Formula & Symmetry & Case & experiment & Functional & Remark & Result \\
\hline
3C-SiC & F-43m & +2% uniaxial strain along [001] & unstrained SiC (3C, zincblende, F-43m): band gap = 2.4 eV (298 K) & GW (G0W0@LDA) & - & computed band gap 2.16 eV \\
monoclinic HfO2 & P21/c & +2% biaxial strain in the (001) plane, other dimensions held & - & DFT-PBE & - & hole mass (harmonic mean over directions) 2.297 m_e; energy relative to the unstrained cell 14.08 meV/atom; mean in-plane stress, positive in tension 9.329 GPa \\
Re2VS4Se2 & - & sheet & - & rev-vdW-DF2 & doubtful & work function 4.07 eV \\
cubic ZnS & - & - & band gap = 3.66 eV (zincblende, 300 K, direct) & GW (G0W0@PBE) & - & computed smallest direct gap 3.389 eV \\
hexagonal ordered KBeAs$_{0.5}$P$_{0.5}$ & P$\bar{6}$m2, No. 187 & - & - & DFT-PBEsol & without LO-TO splitting & highest zone-center phonon 588 cm-1 \\
TaSiCSn & Pmm2 & at 20 GPa & - & DFT-PBE & - & longest distance from Ta to its first shell of neighbours 2.890 Å; change in volume -12.07 % \\
BaCrSb2 & I4/mmm & -2.25% uniaxial strain along [001] & - & DFT-PBEsol & - & lattice constant a 4.345 Å; lattice constant c 24.02 Å; density 6.339 g/cm³; mean distance to the nearest neighbour 2.981 Å; shortest distance from Cr to its first shell of neighbours 2.688 Å; longest distance from Cr to its first shell of neighbours 3.072 Å \\
rhombohedral HfCoGe$_2$Si$_2$ & R3m, No. 160 & -1% biaxial strain parallel to (11$\bar{2}$0) & - & PET-MAD-S 1.6 (machine-learned potential) & - & volume 15.9 Å³/atom \\
Cd2SSe & I212121 & +1% biaxial strain in the (001) plane & - & DFT (LDA) & - & electron effective mass 0.05 m_e \\
rock-salt AgCl & Fm-3m & +2.4% biaxial strain in the (111) plane, other dimensions held & unstrained AgCl (Fm-3m): highest zone-centre phonon = 119 cm⁻¹ (25 K, far-infrared reflection) & GFN1-xTB (tight binding) & without LO-TO splitting & highest zone-center phonon 100 cm-1 \\
TaS$_2$ & - & atomically thin sheet & - & DFT-PBEsol & without LO-TO splitting & highest zone-center phonon 393 cm-1 \\
ZrSiO4 & Cmmm & - & ZrSiO4 (I41/amd): shear modulus = 109.3 GPa (single crystal, 295 K, Voigt-Reuss-Hill average of measured adiabatic elastic constants); ZrSiO4 (phase not stated): Young's modulus = 195 GPa (298 K) & DFT-PBE & - & shear modulus (Hill average) 121.0 GPa; Young's modulus (Hill average) 309.0 GPa \\